{"formula": "GeSi5", "sg": "P3m1", "case": "at 1 GPa", "xc": "GFN1-xTB (tight binding)", "volume [Å^3/atom]": 22.1}
{"formula": "Y2O3", "sg": "P42/mcm", "expt.": "Y2O3 (Ia-3): volume = 14.91 Å³/atom (diffraction)", "xc": "SevenNet-l3i5 (machine-learned potential)", "volume [Å^3/atom]": 16.4}